Calculated properties

- monoclinic Au₂TlRbBr₆ (#11): r²SCAN+rVV10 V/N 32 Å^3/atom
- CrVO4-type AlPO₄: PBE V/N 10 Å^3/atom [lab value: AlPO4 (P3221): volume = 12.88 Å³/atom (298 K, diffraction)]
- orthorhombic TlY (#63): r2SCAN V/N 28 Å^3/atom [lab value: TlY (Pm-3m): volume = 26.39 Å³/atom (diffraction)]
- CsAlTiO4 (F-43m): r²SCANh V/N 20 Å^3/atom